DFT results

crystal & symmetry & case & functional & remark & result & lab value \\
\hline
NbRuIrCu & Pmmm & - & PET-MAD-S 1.6 (machine-learned potential) & - & mean atomic volume 14.3 Å3/atom & - \\
C2 Mo1 V1 & P3m1, #156 & 2/2 superlattice & GGA-PBEsol & - & computed E$_{gap}$ 0.00 eV & - \\
Al1 In1 Rh2 & P$\bar{3}$m1, #164 & 3/3 superlattice & r²SCAN & - & mass per unit volume 9.655 g cm⁻³; mean nearest-neighbour (NN) spacing 2.572 Å; unit-cell parameter a 4.379 Å; c lattice constant 10.80 Å; In–neighbour distance averaged over the 8 closest atoms 2.745 Å; Al–neighbour distance averaged over the 8 closest atoms 2.633 Å & - \\
Co1 Mn1 Sn1 Zr1 & F$\bar{4}$3m, #216 & - & r²SCAN & doubtful: a missing or small moment may come from starting with too little spin, or none & unit-cell parameter a 6.232 Å & - \\
Ga1 La1 N1 Pd1 & P4/nmm, #129 & - & r²SCAN & - & D(E) averaged from about 0.4 eV below to about 0.4 eV above E$_{F}$ 0.315 states/eV per atom & - \\
Co2AgAl & P4/mmm & - & GGA-PBEsol & - & ΔE$_{f}$ 0.04 eV per atom & - \\
Ir4 Y3 Zr1 & P4/mmm, #123 & - & GGA-PBEsol & - & D(E) averaged from about 0.4 eV below to about 0.4 eV above E$_{F}$ 0.474 states/eV per atom & - \\
3R-MoSe2 & R3m & - & LDA & doubtful: it includes the strain energy of another functional's geometry & ΔE$_{f}$ -0.72 eV per atom & MoSe2 (P63/mmc): formation enthalpy = -0.8091 eV/atom (powder, 298.15 K, fluorine-combustion calorimetry) \\
Co2Ni & Pnma & - & EAM (force field) & - & G$_{VRH}$ 69.46 GPa; aggregate Young's modulus Y (VRH) 184.5 GPa; highest Γ-point phonon frequency of the simulation cell 317.4 cm-1; Voigt-Reuss-Hill Poisson ratio ν$_{VRH}$ 0.328; speed of sound (longitudinal, polycrystalline) 5.544 km s⁻¹; polycrystalline transverse sound velocity 2.805 km s⁻¹ & - \\
LiYbAg2P2 & P-3m1 & - & HSE & - & D(E) averaged from about 0.4 eV below to about 0.4 eV above E$_{F}$ 0.388 states/eV per atom & - \\
MgCuAgSnTe4 & P222 & 1 + 1 superlattice & LDA & - & computed E$_{gap}$ 0.00 eV & - \\
In2AsP & P4/nmm & 2 + 2 superlattice & HSE12 & - & D(E) averaged from about 0.4 eV below to about 0.4 eV above E$_{F}$ 0.380 states/eV per atom & - \\